DFT results

Formula; Symmetry; Case; Theory; Remark; E_vac − E_CBM [eV]; expt.
rhombohedral InAlSe2; #160; (11-20) face, 7.4 Å film; HISS; -; 4.5; -
tetragonal InAlP2; #122; (110) face, 6.0 Å film; r2SCAN; -; 4.7; -
In2VO5; Cmcm; (001) surface, 10.3 Å film; r2SCAN; -; 4.5; -
rhombohedral SnGeO3; #148; nanosheet, 2 layers; r2SCAN; -; 2.6; -
IrAsTe; -; slab model of the (010) surface, about 12 Å thick; PBEsol; -; 4.5; -
In2Al3P2As3; C2; (100) surface, 9.1 Å film; HISS; -; 3.3; -
Ca2LaTaO6; C2/m; (010) surface, 8.8 Å film; r²SCAN+D3(BJ)-ATM; doubtful: the cells may differ in a second way, such as a distortion that only some of them made, so their differences needn't come from the stated change; 3.5; -
Mo2SSeTe2; -; neutral Se-site vacancy (VSe) in a sheet, 36-atom cell; LDA; doubtful; 4.5; -
monoclinic Sb2SSeI2; #6; nanosheet, 3 layers; PBEsol+D3(BJ); doubtful; 4.6; -
Hf2PtS3Se3; -; neutral S-site vacancy (VS) (site 2 of 3) in a sheet, 27-atom cell; TM; -; 5.4; -
orthorhombic InGaAs2; #26; (010) face, 14.4 Å film; LDA; -; 4.6; -
orthorhombic AgInSe2; #33; (100) face, 7.3 Å film; r2SCAN; -; 4.5; -
tetragonal Na3BrI2; #139; (110) face, 15.7 Å film; r2SCAN; -; 1.7; -
orthorhombic MgZn4O5; #71; (010) face, 4.3 Å film; PBEsol; -; 3.9; Zn0.8Mg0.2O (P63mc): electron affinity = 3.7 eV (film, UPS and UV-vis Tauc gap)
cubic NaSrAs; #216; (110) face, 10.1 Å film; revTPSS; -; 2.5; -
monoclinic RbAgO2; #15; (100) face, 6.5 Å film; HSE06; -; 1.2; -